Within SOGGA, Sc2NiAg (P4/mmm) is found to have a volume of 17.2 Å³ per atom.
Within SCAN, orthorhombic Al₅As₃O₃ (Pmm2) is found to have a volume of 19.1 Å³ per atom.
Within DFT (LDA), trigonal NbWSSe₃ (P3m1) is found to have a volume of 19.4 Å³ per atom.
As measured, TaCr2 (P63/mmc) has a volume of 14.11 Å³/atom (diffraction). cubic Laves phase TaCr₂ was studied in optB88-vdW, where its volume equals 13.8 Å³ per atom.
In the lab, CuAlCl4 (Pna21) shows a volume of 25.06 Å³/atom (293 K, diffraction). tetragonal cuprous aluminum tetrachloride (I4̄) was studied in vdW-DF3-opt2, where its volume equals 23.1 Å³ per atom.
trigonal CoPdNi₄ (P3m1) was studied in HISS (remark: doubtful: the cell isn't fully relaxed), where its volume equals 12.8 Å³ per atom.
Within vdW-DF-cx, tetragonal CaAu₂In (P4/mmm) is found to have a volume of 21.3 Å³ per atom.
Within DFT (LDA), rhombohedral cesium hexachloroniobate(V) (R3̄) (at 8 GPa) is found to have a volume of 21.0 Å³ per atom.
triclinic AgAuSn₄Bi₆ (P1) was studied in r2SCAN+rVV10, where its volume equals 36.6 Å³ per atom.
wurtzite BeTe (P63mc) (+1.5% biaxial strain in the (11-20) plane) was studied in vdW-DF3-opt1, where its volume equals 22.8 Å³ per atom.
hexagonal Mg₄IrPtAl₂ (P6̄m2) was studied in DFT-PBEsol, where its volume equals 17.5 Å³ per atom.
Ta4ZnC2P (P-6m2) was studied in DFT-r2SCAN, where its volume equals 13.9 Å³ per atom.
LaPdSb (F-43m) was studied in PET-OMat-S (machine-learned potential), where its volume equals 26.8 Å³ per atom.
tetragonal Cs₂MoOBr₅ (I4mm) (-1.5% biaxial strain in the (001) plane) was studied in AM05, where its volume equals 34.0 Å³ per atom.
When Ta2O5 (Pmmm) is measured, the volume is 12.73 Å³/atom (diffraction). orthorhombic tantalum pentoxide (Cmmm) (started as P2/m) was studied in BEEF-vdW, where its volume equals 14.2 Å³ per atom.
Within AM05, cubic NbPtIr₄ (F4̄3m) is found to have a volume of 15.4 Å³ per atom.
Within DFT-r2SCAN, rhombohedral Cs₃K₂AgSb₂ (R3̄m) (-3% biaxial strain in the (0001) plane) is found to have a volume of 39.7 Å³ per atom.
monoclinic TaNb₃Pt (Cm) was studied in PET-OMat-S (machine-learned potential), where its volume equals 17.7 Å³ per atom.
Within PBEsol+D3(BJ), orthorhombic CsMg₂Zn₂As₃ (Pmmm) is found to have a volume of 22.7 Å³ per atom.
Within PET-OMat-S+D3(BJ) (machine-learned potential), cubic aluminum phosphide (+2.4% uniaxial strain along [111]) is found to have a volume of 20.5 Å³ per atom.
Within r2SCAN+SOC, tetragonal TaCu₅ (P4/mmm) is found to have a volume of 12.6 Å³ per atom.
Measurements on VRh (P4/mmm) find a volume of 13.58 Å³/atom (diffraction). orthorhombic VRh (Cmmm) was studied in DFT (LDA), where its volume equals 12.9 Å³ per atom.
Within optPBE-vdW, monoclinic PtPdCd (C2/m) is found to have a volume of 17.0 Å³ per atom.
Within vdW-DF2, RuPt3 (Cmmm) is found to have a volume of 16.8 Å³ per atom.
In the lab, unstrained SnTe (Fm-3m) shows a volume of 31.45 Å³/atom (diffraction). rock-salt tin telluride (Fm3̄m) (+2% biaxial strain in the (111) plane) was studied in PET-OMat-S (machine-learned potential), where its volume equals 33.4 Å³ per atom.
orthorhombic GaB₄P₄Sb (Imm2) was studied in r2SCAN+SOC, where its volume equals 14.4 Å³ per atom.
tetragonal TaTi₂AlB (P4/mmm) was studied in DFT-PBEsol, where its volume equals 15.3 Å³ per atom.
Within TM, tetragonal GaAl₆BN₈ (P4̄m2) (+2% biaxial strain in the (001) plane) is found to have a volume of 10.1 Å³ per atom.
tetragonal Pd₂NiSn (P4/mmm) was studied in DFT-PBEsol, where its volume equals 14.7 Å³ per atom.
Within SOGGA11, orthorhombic ScHf₂N (Cmmm) is found to have a volume of 18.3 Å³ per atom.
Within MACE-MPA-0 (machine-learned potential), tetragonal NbVF₆ (I4/mmm) is found to have a volume of 17.0 Å³ per atom.
Within r2SCAN+D3(BJ), tetragonal HgAt₂ (P4₂/nmc) is found to have a volume of 43.8 Å³ per atom.